DFT results

MgCd5Te6 in P3m1 | DFT (r2SCAN) | calculated largest energy gap near the Fermi level: 1.387 eV | calculated HOMO-LUMO gap: 1.387 eV
InGaS2 in P-6m2, neutral Ga on the In site (Ga_In), 32-atom cell | HSE06@PBE (remark: doubtful) | calculated largest energy gap near the Fermi level: 1.770 eV
GaAl2PAs2 in Pm, Se-on-P substitution (Se_P) (next to 3 Al and 1 Ga), 1 in 4 | PBE+D3(BJ) | calculated largest energy gap near the Fermi level: 1.233 eV | calculated HOMO-LUMO gap: 0.000 eV
rutile-type SiO2, Ag-on-Si substitution (Ag_Si), 1 in 8 | DFT (r2SCAN) | calculated largest energy gap near the Fermi level: 4.155 eV | calculated HOMO-LUMO gap: 0.000 eV; vs expt.: undoped SiO2 (P42/mnm): optical gap = 8.75 eV (single crystal, 290 K, optical absorption threshold)
SiGe in Pmna, under -3% of biaxial strain in the (001) plane | DFT (r2SCAN) | calculated largest energy gap near the Fermi level: 0.310 eV | calculated HOMO-LUMO gap: 0.310 eV; vs expt.: Si0.5Ge0.5 (alloy, amorphous): optical gap = 1.45 eV (film, hydrogenated a-Si,Ge:H, about 50 at.% Ge, glow discharge, Tauc plot)
thortveitite-type Mg2As2O7 in C2/m, Si substituting for As, 1 in 6 | DFT (PBE) | calculated largest energy gap near the Fermi level: 3.057 eV | calculated HOMO-LUMO gap: 0.234 eV
KRbH2 in P4/mmm, Na substituting for K, 1 in 8 | DFT (r2SCAN) | calculated largest energy gap near the Fermi level: 3.005 eV | calculated HOMO-LUMO gap: 3.005 eV
2-MnP4 | WC | calculated largest energy gap near the Fermi level: 0.394 eV | calculated HOMO-LUMO gap: 0.394 eV; vs expt.: MnP4 (monoclinic 8-layer (8L), C2/c): band gap = 0.28 eV (single crystal, thermal gap, twice the resistivity activation energy, resistivity vs temperature)
BaTiO3 in Cmm2, under +2.4% of biaxial strain in the (110) plane | hybrid DFT (HSE06) | calculated largest energy gap near the Fermi level: 3.240 eV | calculated HOMO-LUMO gap: 3.240 eV; vs expt.: unstrained BaTiO3 (tetragonal perovskite): band gap = 3.2 eV (approximate value)
Ta3VO10 in Pm, N-on-O substitution (N_O) (site 6 of 10), 10% N | DFT (r2SCAN) | calculated largest energy gap near the Fermi level: 0.501 eV
InGaO3 in R3c, neutral In on the Ga site (In_Ga), 40-atom cell | DFT (PBE) | calculated largest energy gap near the Fermi level: 1.497 eV | calculated HOMO-LUMO gap: 1.497 eV; vs expt.: undoped InGaO3 (β-Ga2O3 type, C2/m): band gap = 3.3 eV (approximate)
SnGeO4 in Cmmm, Hf-on-Ge substitution (Hf_Ge), 1 in 4 | HSE06@PBE | calculated largest energy gap near the Fermi level: 3.100 eV | calculated HOMO-LUMO gap: 3.100 eV